Crystal & Space group & Case & Method & Remark & Result & experimental value \\
\hline
MoPb2O5 & I4mm, no. 107 & - & DFT-r2SCAN & - & calculated bandgap 2.6 eV & MoPb2O5 (C2/m): band gap = 4.25 eV (single crystal, optical absorption edge) \\
BeO & P42/mnm, no. 136 & +3% equibiaxial strain in (100) & mBEEF & - & volume 7 A^3/atom & unstrained BeO (P42/mnm): volume = 6.97 Å³/atom (diffraction) \\
PuAs & Fm-3m & - & DFT (LDA) & - & enthalpy of formation -1.1 eV per atom & - \\
HgCdGe2P3As & P1, no. 1 & - & DFT-r2SCAN & - & electron effective mass m* 0.05 m₀ & - \\
Al3NiCuIrSc3 & P-62m, no. 189 & same cell size and shape as Y3IrCuNiAl3 & SOGGA & - & density of states within about 0.4 eV of the Fermi energy 0.833 states/eV per atom & - \\
ZrSi2 & Cmcm, no. 63 & 10 GPa & DFT-r2SCAN & - & maximum first-shell bond length around zirconium 2.904 angstrom; volumetric strain -6.637 % & - \\
C18H12N4 & P-1, no. 2 & +1.5% equibiaxial strain in (001) & rVV10 & - & calculated direct band gap 1.476 eV & - \\
Cu4MnY2As3 & P-4m2, no. 115 & - & DFT-PBEsol & - & volume 16 A^3/atom & - \\
Sn2PbSrO6 & I-42m, no. 121 & - & LAK & - & volume 14 A^3/atom & - \\
Cd2GeSe4 & Ama2, no. 40 & - & DFT-r2SCAN & - & enthalpy of formation -0.5 eV per atom & - \\
PtI2Br & C2/c, no. 15 & -2% equibiaxial strain in (001) & MACE-MPA-0 (machine-learned potential) & - & elastic strain energy 1.089 meV per atom; avg. in-plane stress (+ = tension) -0.276 GPa & - \\
MnNi5 & Imm2 & - & DFT-PBEsol & not the ground state & mass density 9.105 g/cm³; average nearest-neighbor distance ⟨d_NN⟩ 2.449 angstrom; length of lattice vector a 7.385 angstrom; unit cell dimension b 8.079 angstrom; c-axis length 4.260 angstrom; mean distance d_avg of the 12 nearest atoms from the Ni site 2.464 angstrom & - \\
Al2ScCu3Se6 & C2, no. 5 & - & r2SCAN+D3(BJ) & - & electron effective mass m* 1.26 m₀ & - \\
AlB2N2Sb & P3m1 & on the lattice of AlB2N2As & DFT-HSE06 & - & calculated bandgap 0.0 eV & - \\
Pt2PdCo5 & R3m, no. 160 & same cell size and shape as Co5PdNi2 & DFT-r2SCAN & - & average nearest-neighbor distance ⟨d_NN⟩ 2.430 angstrom; mean distance d_avg of the 12 nearest atoms from the Pt site 2.633 angstrom & - \\
AuPd & R-3m, no. 166 & - & DFT (LDA) & - & density of states within about 0.2 eV of the Fermi energy 0.654 states/eV per atom; avg. Fermi velocity v_F 5.108 10⁵ m/s & - \\
In5AlP3Sb3 & P3m1 & - & SCAN+rVV10 & - & enthalpy of formation -0.2 eV per atom & - \\
Cr4CoRh & F-43m & - & MS-B86bl & - & volume 12 A^3/atom & - \\
Au3Pt4 & R3, no. 146 & - & DFT-PBEsol & - & density of states within about 0.2 eV of the Fermi energy 0.916 states/eV per atom & - \\
ScIn2SiS2 & C2/c & - & revTPSS & - & density of states within about 0.4 eV of the Fermi energy 0.258 states/eV per atom & - \\
Sn2TiLu3N2 & P3m1, no. 156 & - & DFT-HSE06 & - & volume 18 A^3/atom & - \\
TiIrRhIn & I-4m2 & - & DFT-PBEsol & - & calculated bandgap 0.0 eV & - \\
Al2Ag2TaGe & I4/mmm, no. 139 & - & DFT-PBEsol & - & density of states within about 0.4 eV of the Fermi energy 0.394 states/eV per atom & - \\
AlScLu2O6 & C2/m, no. 12 & +1.5% strain applied along the [010] axis & DFT-HSE06 & - & calculated direct band gap 5.542 eV; harmonic average of the effective mass of holes over crystal directions 1.227 m₀ & - \\